Calculated properties

InGaAl2Sb4 (P-4m2) | DFT (r2SCAN) | average volume per atom 30.7 Å^3/atom
ordered Cd$_{0.25}$Zn$_{0.75}$Se (P$\bar{4}$3m), +1.6% biaxial strain in the (001) plane, other dimensions held | DFT (PBEsol) | nearest-neighbor distance averaged over all atoms 2.499 Å | minimum distance from Cd to its nearest neighbors 2.630 Å | longest center-to-vertex distance in the Cd coordination polyhedron 2.630 Å
thallium tetrafluoroaluminate (TlAlF$_{4}$) (I4/mcm), +0.75% biaxial strain in the (110) plane | PET-OMat-S (machine-learned potential) | average volume per atom 14.8 Å^3/atom [observed: unstrained TlAlF4 (I4/mcm): volume = 14.11 Å³/atom (diffraction)]
arsenic(III) oxide (As$_{2}$O$_{3}$) (P$\bar{3}$m1) | DFT (PBEsol) | lowest zone-center optical phonon frequency (negative if imaginary) -221.3 cm⁻¹ | average electronic part of the relative permittivity 11.17 | polarization-averaged long-wavelength refractive index 3.342 [observed: As2O3 (phase not stated): refractive index = 1.755 (single crystal, at 589 nm)]
ordered In$_{0.25}$Ga$_{0.75}$Se$_{0.75}$S$_{0.25}$ (P3m1), +0.8% biaxial strain in the (0001) plane | PBE+D3(BJ) | a 3.815 Å | c 15.80 Å | ρ$_{calc}$ 4.942 g/cm^3 | nearest-neighbor distance averaged over all atoms 2.496 Å | minimum distance from Se to its nearest neighbors 2.485 Å | longest center-to-vertex distance in the Se coordination polyhedron 2.615 Å
stannite-type copper manganese tin selenide | DFT (PBE) | average DOS within approximately ±0.2 eV of the Fermi level 0.189 states/eV per atom | electron spin polarization in an energy window around E$_{F}$ 9.62 % | largest single-site spin moment (m$_{max}$) 4.121 μ_B
AlB$_{3}$N$_{4}$ (Pmm2) | HSE06@PBE | calculated energy gap 3.93 eV
AsGe$_{2}$SbTe$_{5}$ (P3m1) | GLLB-SC | m$_{e}$* 0.09 m₀
PtSSe (P21/m) | PBE+D3(BJ) | Hill shear modulus 44.48 GPa | isotropic Young's modulus in the Voigt–Reuss–Hill (VRH) scheme 108.2 GPa | Poisson's ratio (Hill) 0.217
ordered W$_{0.25}$Mo$_{0.75}$Se$_{2}$ (Imm2), +1.6% biaxial strain in the (010) plane | PBE+D3(BJ) | average volume per atom 20.3 Å^3/atom
Hf3Cu4Ge2 (P-62m) | DFT-LDA | average DOS within approximately ±0.2 eV of the Fermi level 0.316 states/eV per atom
CInV$_{2}$ (P6$_{3}$/mmc) | DFT (PBEsol) | average volume per atom 13.0 Å^3/atom